{"compound": "barium calcium tungsten oxide (Ba2CaWO6)", "space_group": "I4/m, #87", "method": "DFT-HSE06", "calculated smallest direct band-gap energy Eg,dir [eV]": 4.37, "expt.": "optical gap 3.6 eV (at room temperature, from the onset of optical absorption)"}
{"compound": "TiMnCo3Sn2", "space_group": "R3m, #160", "method": "DFT-r2SCAN", "density ρ [g cm⁻³]": 8.12, "cohesive energy per atom [eV/atom]": 4.29, "electronic density of states at the Fermi level N(EF) [per eV per atom]": 0.30}
{"compound": "K2AgFeI6", "space_group": "P21/c, #14", "system": "transition: Néel", "method": "r²SCAN+rVV10 fit to orders", "mean-field T_N from exchange constants fitted to magnetic orderings [K]": 142, "Weiss temperature θ from a fit to spin-configuration energies [K]": -276, "magnon bandwidth from energy mapping [meV]": 22, "spin-wave velocity vsw from exchange constants fitted to different magnetic orders [km/s]": 18.3}
{"compound": "LaNi4F12", "space_group": "Im-3, #204", "method": "DFT-r2SCAN", "E_f [eV/atom]": -2.7}